First-principles data

MoNiSi (space group F-43m) was studied in r2SCAN, where its density of electronic states g(E) within roughly 0.2 eV on either side of the Fermi level equals 0.466 states/eV per atom, its average electron speed at the Fermi level equals 1.907 10⁵ m/s, its spin polarization around the Fermi energy equals 33.30 % and its highest spin magnetic moment among all atomic sites equals 1.402 μ_B.

Fe6CoPt (space group P4/mmm, no. 123) (-2.4% uniaxial strain along [110]) was studied in PBE, where its V/N equals 12.2 Å^3/atom.

Al8C3Ge3 (space group C2/m, no. 12) was studied in r2SCAN (remark: doubtful: it includes the strain energy of another functional's geometry), where its ΔEf equals 0.11 eV/atom.

In2AlN2Sb (space group Pm) was studied in PBEsol, where its density of electronic states g(E) within roughly 0.4 eV on either side of the Fermi level equals 0.266 states/eV per atom.

Within rev-vdW-DF2, ScAlN2 (space group R-3m, no. 166) (-0.5% biaxial strain in the (10-10) plane) (remark: doubtful) is found to have an average electron effective mass of 0.36 m_0.

Experiment gives LaSb (Fm-3m) a volume of 34.17 Å³/atom (diffraction). rock salt lanthanum antimonide (space group Fm-3m, no. 225) was studied in MACE-MPA-0 (machine-learned potential), where its V/N equals 35.3 Å^3/atom.

1T-palladium ditelluride was studied in rSCAN (remark: doubtful), where its average electron speed at the Fermi level equals 6.210 10⁵ m/s.

Within LDA, In2Al4N5Sb (space group P3m1, no. 156) (-1% biaxial strain in the (0001) plane) is found to have a density of electronic states g(E) within roughly 0.4 eV on either side of the Fermi level of 0.114 states/eV per atom, an elastic strain energy of 2.947 meV/atom and an average in-plane stress (tensile positive) of -3.456 GPa.